First-principles data

At the GGA-PBEsol level, Ti5Sb3 [I4/mcm] shows a volume of 18.2 Å³/atom. Experimentally, Ti5Sb3 (Pnma) has a volume of 19.00 Å³/atom (diffraction). According to r²SCAN, Co8Fe5Ir [Amm2, #38] has a volume of 11.5 Å³/atom. According to r²SCAN, CaLiPtSr [Cm, #8] has a volume of 30.2 Å³/atom. According to PET-MAD-S 1.6 (machine-learned potential), GeIrTa [F-43m, #216] has a volume of 18.0 Å³/atom. At the SevenNet-l3i5 (machine-learned potential) level, Cs3KTe2Cl8I4 [P-4m2] shows a volume of 38.7 Å³/atom. According to r²SCAN, Cu2Ni3Ge2 [R-3m] has a volume of 12.1 Å³/atom. At the GGA-PBEsol level, Pt4Ti [Imma, #74] shows a volume of 15.2 Å³/atom. At the LAK level, C2Nb3 [P4/mbm, #127] shows a volume of 12.5 Å³/atom. According to GGA-PBEsol, Pt8W [I4/mmm, #139] has a volume of 15.0 Å³/atom. According to SevenNet-0 (machine-learned potential), GeO8SiZr2 [I-4m2, #119] has a volume of 11.8 Å³/atom. At the r²SCAN level, Ge4Si9C [Cm] shows a volume of 19.1 Å³/atom. At the r²SCAN level, Ag6AsPSe8 [Pm, #6] shows a volume of 24.8 Å³/atom.